Calculated properties

Formula  Symmetry  Case  Theory  Remark  Theoretical smallest direct gap [eV]  observed
galena (PbS)  Fm-3m  (001) surface, 6.0 Å film  revTPSS  -  1.837  bulk PbS (rocksalt, Fm-3m): smallest direct gap = 0.41 eV (300 K, direct)
InAl2P2As  Imm2  -  PBE0@PBE  -  2.538  -
tetragonal NbLaO₄  -  -  PBEsol  -  4.077  NbLaO4 (monoclinic fergusonite, C2/c): band gap = 4.35 eV (powder, UV-vis diffuse reflectance)
ZnCd₂S₂Se  Imm2  -  HSE06@PBE  -  2.081  -
AlCl₃  C2/m  isolated sheet, 3 monolayers  HSE06@PBE  -  6.789  -
ordered ZnS₀.₅Se₀.₅(112̄0) slab  P3m1  t_film = 5.8 Å  HSE06@PBE  -  3.609  -
1T-SnSe₂  -  isolated sheet, 3 monolayers  HSEsol  -  1.506  bulk SnSe2 (CdI2 type, P-3m1): smallest direct gap = 1.97 eV (single crystal, 77 K, allowed direct transitions, optical absorption edge)
Ga2AsCl  Pmn21  (100) surface, 6.0 Å film  PBEsol  -  1.090  -
ZrHf₂Se₆  C2/m  isolated sheet, 2 monolayers  LDA  -  0.417  -
Sn₃MgO₄  I4mm  isolated sheet, 2 monolayers  PBE+D3(BJ)  -  2.019  -
Hg3ZnSe2Te2  Cm  (010) surface, 10.9 Å film  WC  -  0.868  -
Pb₃MgO₄  I4mm  isolated sheet, 2 monolayers  HSE06@PBE  -  3.603  -
BaPI  Cc  (010) surface, 12.7 Å film  PBE0@PBE  doubtful: the cells may differ in a second way, such as a distortion that only some of them made, so their differences needn't come from the stated change  1.393  -
2H-WS2  P63/mmc  sheet, 5 layers  PBE0@PBE  -  2.975  bulk WS2 (P63/mmc): smallest direct gap = 2.0 eV (300 K, A exciton transition energy, exciton binding not added)
Al2PAs  R3m  (11-20) surface, 7.9 Å film  HSE06@PBE  -  2.297  -
SnSSe  P2₁/m  isolated sheet, 1 layer thick  LDA  -  1.043  -
Sb₂Se₃  Pnma  isolated sheet, 2 monolayers  HSE06+D3(BJ)  -  1.373  bulk Sb2Se3 (orthorhombic, Pnma): smallest direct gap = 1.17 eV (298 K)
GaCoNa₂O₄(010) slab  C2/m  t_film = 7.3 Å  vdW-DF-cx  doubtful: the gap is so narrow that the bands may be crossed or inverted  0.039  -
CaMg2Bi2  P-3m1  -  PBE  -  0.555  -
ordered GeS₀.₅Te₀.₅(010) slab  Cm  t_film = 8.1 Å  PBEsol  -  1.064  -
AlGaAsSb(112̄0) slab  P3m1  t_film = 6.2 Å  HSE06@PBE  -  1.410  -
CdI2-type HfS₂  -  isolated sheet, 3 monolayers  PBE+D3(BJ)  -  1.924  -
wurtzite InSb(101̄0) slab  -  t_film = 4.0 Å  LDA  -  1.368  bulk InSb (F-43m): band gap = 0.17 eV (298 K)
BiSb₃Se₂Te₄  Cm  isolated sheet, 2 monolayers  HSE06  -  0.704  -
VGaS₄  Cmcm  -  optB88-vdW  -  0.554  -
YNaF₄  R3̄m  -  WC  -  7.121  -
InAlPSb  P3m1  (11-20) surface, 8.5 Å film  PBEsol  -  1.319  -
B1 SrO(001) slab  -  t_film = 13.0 Å  PBEsol  -  2.550  bulk SrO (NaCl structure, Fm-3m): smallest direct gap = 5.79 eV (2 K, at X)
ordered InSe₀.₅S₀.₅  P3̄m1  isolated sheet, 3 monolayers  PBE+D3  -  0.901  -
bismoclite (BiOCl)  -  -  LDA (VWN)  -  2.838  smallest direct gap = 3.5 eV (298 K, optical absorption)
Ga₂InP₂As  Imm2  -  HSE06@PBE  -  1.184  -
ferroelectric NbLiO₃(112̄0) slab  -  t_film = 10.3 Å  HSE06@PBE  -  5.125  bulk NbLiO3 (R3c): smallest direct gap = 3.8 eV (single crystal, optical absorption)